Simulation summary

Task: estimate the HSE06 result for PbZr2C MAX phase.
Answer: computed bandgap energy 0.0 eV

Task: estimate the LDA result for ordered Al0.625Ga0.375N (C222, #21).
Answer: computed bandgap energy 2.2 eV

Task: estimate the LDA result for BiAs7O12 (P1).
Answer: computed bandgap energy 2.3 eV

Q: What does PBEsol give for In4NAsBi2 (P3m1, #156)?
A: The computed bandgap energy is 0.0 eV.

Q: What does RS-DDH give for BaGa2GeO6 (R3) (R3 order with 33% unlike pairs)?
A: The computed bandgap energy is 3.7 eV.

Q: What does HSE06 give for GeSi8C (R3m, #160) (constrained to the SnSi8C lattice)?
A: The computed bandgap energy is 0.0 eV.

Q: What does r²SCAN give for GaTaZrC (P-3m1, #164) (P-3m1 atomic arrangement with 17% mixed pairs)?
A: The computed bandgap energy is 0.0 eV.

Task: estimate the r²SCAN result for GaAl3BP5 (Cm, #8).
Answer: computed bandgap energy 1.3 eV

Task: estimate the HSE06@PBE result for AuYO2 (P63/mmc, #194) (+3% strain applied along the [11-20] axis).
Answer: computed bandgap energy 3.2 eV

Task: estimate the rev-vdW-DF2 result for Bi2Hg3S2Cl8 (C2/m, #12) (biaxially strained by +1.6% in the (100) plane, cell otherwise fixed).
Answer: computed bandgap energy 2.8 eV
When unstrained Bi2Hg3S2Cl8 (C2/m) is measured, the band gap is 3.26 eV (optical measurement).

Q: What does HSE06 give for lanthanum fluoride sulfide (P4/nmm, #129) (biaxial ε∥ = +1%, (001) plane)?
A: The computed bandgap energy is 2.3 eV.
Measurements on unstrained LaSF (P4/nmm) find a band gap of 2.71 eV (powder, diffuse reflectance).

Q: What does r²SCAN give for Co3Fe3Mn (Fmm2, #42) (+1.2% strain applied along the [010] axis)?
A: The computed bandgap energy is 0.0 eV.

Q: What does PBEsol give for ordered In1.75Ga0.25AsBi (Pm, #6) (+1% strain applied along the [010] axis)?
A: The computed bandgap energy is 0.0 eV.

Task: estimate the PBEsol+DMFT result for Sn2Mn2Lu (I4/mmm, #139) (biaxially strained by -4.5% in the (100) plane, cell otherwise fixed) (remark: not the ground state).
Answer: computed bandgap energy 0.0 eV

Task: estimate the HSE06 result for PbNb2Ti (P42/mmc, #131).
Answer: computed bandgap energy 0.0 eV

Q: What does PBE0 give for baddeleyite-type titania (P21/c, #14)?
A: The computed bandgap energy is 4.7 eV.
In experiments on TiO2 (anatase, I41/amd), the band gap is 3.2 eV (bulk).